hexagonal zirconium titanium indium nitride (ZrTiInN) (P63mc) by r2SCAN meta-GGA -> volume 15.9 Å³/atom
monoclinic Co2GeAs (P21/c) by r2SCAN meta-GGA -> volume 12.9 Å³/atom
rhombohedral Gd2H4S (R-3m) by r2SCAN meta-GGA -> volume 12.3 Å³/atom
kyawthuite (BiSbO4) by r²SCANh -> volume 13.0 Å³/atom [measured: volume 12.86 Å³/atom (293 K, diffraction)]
cubic yttrium boride (YB6) (Pm-3m) by DFT (PBEsol) -> volume 9.7 Å³/atom
cubic Fe-Al compound FeAl (Pm-3m), no spin by r2SCAN meta-GGA -> volume 11.5 Å³/atom [measured: FeAl (Pm-3m): volume 12.32 Å³/atom (diffraction)]
orthorhombic hafnium tin carbide (Hf3SnC) (Cmcm) by DFT (PBEsol) -> volume 17.8 Å³/atom
orthorhombic scandium niobium boride (ScNbB3) (Cmcm) by r2SCAN meta-GGA -> volume 10.5 Å³/atom
tetragonal Mg-Ag-Zn compound Mg4AgZn (I422) by r2SCAN meta-GGA -> volume 19.9 Å³/atom
chalcopyrite CuGaSe2 (I-42d) by HSE06 hybrid DFT -> volume 22.2 Å³/atom [measured: volume 21.76 Å³/atom (293 K, diffraction)]
orthorhombic Li-Mg-Zn compound LiMg3Zn (Cmcm) by r2SCAN meta-GGA -> volume 18.6 Å³/atom
cubic cesium mercury indium bromide (Cs2HgInBr6) (Fm-3m) by r²SCAN+rVV10 -> volume 34.8 Å³/atom
monoclinic SrZrGeO5 (C2/c) by HSE06 hybrid DFT -> volume 14.2 Å³/atom
monoclinic indium gallium aluminum oxide (InGaAl2O6) (C2/c) by HSE06 hybrid DFT -> volume 11.6 Å³/atom
tetragonal cerium zinc arsenide (Ce2ZnAs4) (P-4m2) by r²SCAN+rVV10 -> volume 22.5 Å³/atom
hexagonal zirconium molybdenum boride (Zr9Mo4B) (P63/mmc) by r2SCAN meta-GGA -> volume 19.8 Å³/atom
orthorhombic lanthanum copper indium selenide (La2CuInSe5) (Pnma) by r2SCAN meta-GGA -> volume 24.5 Å³/atom [measured: volume 24.26 Å³/atom (295 K, diffraction)]
tetragonal Mn-Co compound Mn2Co (I4/mmm) by r2SCAN meta-GGA -> volume 12.6 Å³/atom
cubic MgPo (F-43m) by r²SCAN+rVV10 -> volume 36.2 Å³/atom
YAP (YAlO3) by HSE06 hybrid DFT -> volume 10.1 Å³/atom [measured: YAlO3 (P63/mmc): volume 12.34 Å³/atom (diffraction)]
tetragonal Ca3Ga2Ge2SiO12 (I41/acd) by HSE06 hybrid DFT -> volume 11.2 Å³/atom
monoclinic ZnSeO3·H2O (P21/c) by r2SCAN meta-GGA -> volume 11.3 Å³/atom
Sc8C3OS4 (R-3m) by DFT (PBEsol) -> volume 14.5 Å³/atom
tetragonal iron silicide (Fe8Si) (I4/mmm) by r2SCAN meta-GGA -> volume 11.7 Å³/atom
orthorhombic Gd-Cu-Sn compound Gd2Cu2Sn (Cmmm) by r2SCAN meta-GGA -> volume 21.6 Å³/atom
triclinic iron germanide (Fe13Ge2) (P-1) by r²SCAN+rVV10 -> volume 11.8 Å³/atom
monoclinic silver magnesium gallium selenide (AgMgGaSe3) (Cm) by r²SCAN+rVV10 -> volume 25.1 Å³/atom
tetragonal lithium mercury vanadium oxide (LiHgVO4) (P-421m) by r²SCAN+rVV10 -> volume 13.5 Å³/atom
Zr3Co3Ga (Cmcm) by r2SCAN meta-GGA -> volume 15.8 Å³/atom
monoclinic tin oxide (Sn3O4) (P21/c) by HSE06 hybrid DFT -> volume 16.9 Å³/atom
orthorhombic calcium copper arsenide (CaCuAs) (Pnma) by r2SCAN meta-GGA -> volume 19.1 Å³/atom
In2MoO6 (P42/mnm) by r²SCANh -> volume 12.2 Å³/atom